formula; space group; system; method; remark; volume [Å³ per atom]; expt.
Si4GeCSn2; Cm, #8; (001)-plane biaxial strain: -0.75%; TPSS; -; 21.0; -
SiSeI2; C2/m, #12; -; rev-vdW-DF2; -; 31.3; -
Na2KSe3; Amm2; -; SevenNet-l3i5 (machine-learned potential); -; 29.8; -
As2S3; R-3m, #166; -; PET-MAD-S 1.6+D3(BJ) (machine-learned potential); -; 20.3; As2S3 (P21/c): volume 23.38 Å³/atom (diffraction)
Ti; Im-3m, #229; -; r2SCAN; -; 17.2; volume 17.68 Å³/atom (298 K, diffraction)
MoP; P-6m2, #187; (0001)-plane biaxial strain: +3.6%; PBE; -; 15.2; unstrained MoP (P-6m2): volume 14.35 Å³/atom (diffraction)
Sc3TiAl2O9; P4/mmm, #123; -; PBEsol; -; 10.1; -
FeNi2Ge; P4/mmm, #123; (001)-plane biaxial strain: +1%; PBEsol; not the ground state; 11.3; -
Ba2SrTi3O9; P3m1; -0.75% biaxial strain in the (001) plane; PBE; -; 13.0; -
Al4NP2As; Amm2, #38; external pressure of 8 GPa; PBEsol; -; 16.7; -
LiAlTe2; R-3m, #166; -; optB88-vdW; -; 25.1; -
HfZrSi2O8; I-4m2, #119; -; PBE; -; 11.1; -
BaSrHf2O6; P4/mmm, #123; (110)-plane biaxial strain: -0.8%; RPBE; -; 14.7; -
BaGd2PbO5; P4/mbm, #127; -; PBE+U; -; 16.8; -
Al6P5As; P3m1; +2% biaxial strain in the (0001) plane; CHGNet 0.3.0 (machine-learned potential); -; 21.6; -
Ta3Nb3C4N2; Pm; +3% uniaxial strain along [001]; PET-OMAD-S (machine-learned potential); -; 11.9; -
AlB7P8; P-6m2, #187; external pressure of 2 GPa; GFN1-xTB (tight binding); -; 15.9; -
21R-SiC; R3m, #160; uniaxial strain ε = +3% along [0001]; Tersoff (force field); -; 10.3; unstrained SiC (P3m1): volume 10.34 Å³/atom (diffraction)
Ga2TaNbN4; P-6m2, #187; P-6m2-type order, 40% pairs of dissimilar atoms; PBE; -; 10.2; -
SnSi3; R3m; +1.5% uniaxial strain along [0001]; PBEsol; -; 23.5; -
WSbBi; Pmn2_1, #31; -; PBE; -; 25.6; -
Pb2MnO4; Fmmm; -; CHGNet 0.3.0 (machine-learned potential); -; 14.1; Pb2MnO4 (P-421c): volume 14.98 Å³/atom (diffraction)
FeSe; Fm-3m, #225; -; PBE; not the ground state; 17.1; FeSe (P4/nmm): volume 19.68 Å³/atom (293 K, diffraction)
RuRhAl2; P2/m, #10; -; r2SCAN; -; 13.2; -
SiFe2Al; Fm-3m, #225; -; LDA; -; 10.5; -
α-GaN; -; (0001)-plane biaxial strain: +3%; PET-OMAD-S (machine-learned potential); -; 11.9; unstrained GaN (P63mc): volume 11.52 Å³/atom (diffraction)
ZrTi7N4; Amm2; -; PBE; -; 12.9; -
GeSi2; C2/c, #15; (001)-plane biaxial strain: -2.4%; Tersoff (force field); -; 20.1; -
Ge2Si; P3m1, #156; -; rev-vdW-DF2; -; 22.6; -
NiAgCu2; P21/m; -1% biaxial strain in the (010) plane; EAM (force field); -; 13.3; -
Na6ZnSn2; C2/m, #12; -; LDA; -; 26.0; volume 28.26 Å³/atom (293 K, diffraction)
LuPtCu4; F-43m; -; PBE; -; 14.5; -